First-principles data

* W-Mo compound WMo2 in P-3m1, [0001] axis strained uniaxially by -1.5%: PET-OMat-S (machine-learned potential) (remark: without LO-TO splitting) highest optical phonon frequency at Γ 233 1/cm
* Fe-Co-Pt-Ni compound FeCoPtNi in Pmmm, [010], [100] shear strain component = +4.5%: WC net magnetic moment μ 1.38 Bohr magnetons per atom [lab value: unstrained Fe0.25Co0.25Ni0.25Pt0.25 (alloy, Fm-3m): saturation moment per atom = 1.456 μB (50 K, isothermal magnetization curve)]